First-principles data

Compound	Space group	Case	Method	Remark	Result	observed
BaCuZn3	Pm-3m	-	HSE06 hybrid DFT	without LO-TO splitting	highest Γ-point phonon frequency 240 cm⁻¹	-
alpha-PbO	P4/nmm	+6.75% shear strain between [100] and [001]	optB86b-vdW	-	electron effective mass 0.32 m0	-
chalcopyrite cadmium germanium diarsenide	-	+0.75% biaxial strain in the (110) plane	DFT (PBEsol)	-	strain energy per atom 0.925 meV atom⁻¹; mean in-plane stress (negative in compression) 0.849 GPa	-
C10H10Br2N2Pd	C2/m	-2% biaxial strain in the (100) plane	HSE06 hybrid DFT	-	theoretical minimum direct energy gap 3.673 eV	-
ZrMgLiNaSe4	P2/m, monoclinic	-1% uniaxial strain along [100]	r2SCAN meta-GGA	-	volume per atom 21.7 Å3/atom	-
tetragonal caesium lead bromide	-	-3% uniaxial strain along [001]	DFT-LDA	doubtful: the result may have an error that comes from the set-up or the analysis	electron effective mass 0.25 m0	-
RhSeBr	P3m1, trigonal	-	BEEF-vdW	-	heat of formation -0.52 eV/atom	-
Al2Ni3PdHf2	P3m1, trigonal	-	optPBE-vdW	-	theoretical energy gap 0.00 eV	-
InNi2Pd	I-4m2, tetragonal	-	DFT (PBEsol)	-	D(E) averaged from about 0.2 eV below to about 0.2 eV above E_F 1.213 states/eV per atom; average Fermi velocity 2.232 10⁵ m/s	-
AuNaS	P63/mmc, hexagonal	-	DFT (PBEsol)	-	volume per atom 20.6 Å3/atom	-
La2GeBr2	P-3m1, trigonal	+1.12% shear strain between [1-100] and [11-20]	HSE06+D3	doubtful	electron effective mass 0.34 m0	-
Si2CP4	Aea2, orthorhombic	-	DFT (PBEsol)	-	volume per atom 19.7 Å3/atom	-
Ga6Mn5	Immm, orthorhombic	-	DFT (PBEsol)	-	minimum optical phonon frequency ω_min at the Γ point (imaginary modes negative) 69.92 cm⁻¹	-
Ta2MoSi2C5	P3m1	P3m1 order with 36% unlike pairs	DFT (PBEsol)	-	volume per atom 12.2 Å3/atom	-
MnCuBaSe3	P21/m, monoclinic	-	SevenNet-0 (machine-learned potential)	-	volume per atom 24.3 Å3/atom	-
Cu2Fe3Co3	Cmmm, orthorhombic	-	HSE12s	doubtful: the cell isn't fully relaxed	D(E) averaged from about 0.2 eV below to about 0.2 eV above E_F 0.249 states/eV per atom; spin polarisation in the vicinity of the Fermi level -16.47 %; maximum site-projected spin moment 3.551 μ_B	-
NbI5	P-1	at 4 GPa	DFT-LDA	doubtful	electron effective mass 1.31 m0	-
cubic Laves phase Pt2Yb	-	-	r²SCAN-L	-	heat of formation -1.17 eV/atom	-
SnSe2 (stannic selenide)	R3m, rhombohedral	at 0.5 GPa	r2SCAN meta-GGA	-	D(E) averaged from about 0.2 eV below to about 0.2 eV above E_F 0.272 states/eV per atom; average Fermi velocity 4.860 10⁵ m/s	-
beta′-AlNi2Ti	-	-1.6% biaxial strain in the (001) plane	r2SCAN meta-GGA	-	volume per atom 12.4 Å3/atom	-
TiTaAl	P63/mmc	-	HSE06 hybrid DFT	doubtful: it includes the strain energy of another functional's geometry	heat of formation -0.38 eV/atom	-
Zr2TiV2N5	R3m, rhombohedral	+0.75% uniaxial strain along [0001]	r2SCAN meta-GGA	-	mean strain normal to the load axis -0.272 %	-
NaCl-type gallium monoarsenide	-	-	GFN1-xTB (tight binding)	-	volume per atom 19.6 Å3/atom	GaAs (F-43m): volume 22.59 Å³/atom (diffraction)
Y2CoPt	P4/mmm	-	rSCAN	-	total magnetic moment per atom 0.18 μB per atom	-
In5Sn2	C2/m	+1% uniaxial strain along [100]	MACE-MPA-0 (machine-learned potential)	-	volume per atom 27.4 Å3/atom	-
TaScS4	P2/m, monoclinic	-	DFT-LDA	-	volume per atom 19.4 Å3/atom	-
SbGa2Al4P7	Imm2, orthorhombic	-	DFT (PBEsol)	-	heat of formation -0.32 eV/atom	-
V4Ta3	I4/mmm, tetragonal	-	MACE-MPA-0 (machine-learned potential)	-	stiffness matrix element C44 20.92 GPa; ν (Hill average) 0.408; speed of sound (longitudinal, polycrystalline) 4.380 km/s; transverse sound velocity v_t of the polycrystalline aggregate 1.730 km/s; θ_D from elastic constants 234.4 K	-
ordered In0.75Ga0.25S	P3m1, trigonal	on the lattice of In3GaSe4	r²SCAN+D4	-	theoretical minimum direct energy gap 0.903 eV	-
hexagonal delafossite CuScO2	-	+1.5% uniaxial strain along [0001], other dimensions held	HLE17	doubtful	directional harmonic mean hole mass ⟨1/m_h*⟩⁻¹ 6.931 m0	-
ZnCdMgSe3	P63mc, hexagonal	at 6 GPa	HSE06 hybrid DFT	-	strong optical absorption onset E_onset at 10 μm⁻¹ 4.035 eV; power reflection coefficient at 589 nm 16.90 %; RI at 589 nm 2.396; 589 nm extinction coefficient 0.001; RI at 193 nm 2.694; 193 nm extinction coefficient 1.581	-
PtCrF6	P-1, triclinic	-	DFT (PBEsol)	-	volume per atom 12.3 Å3/atom	-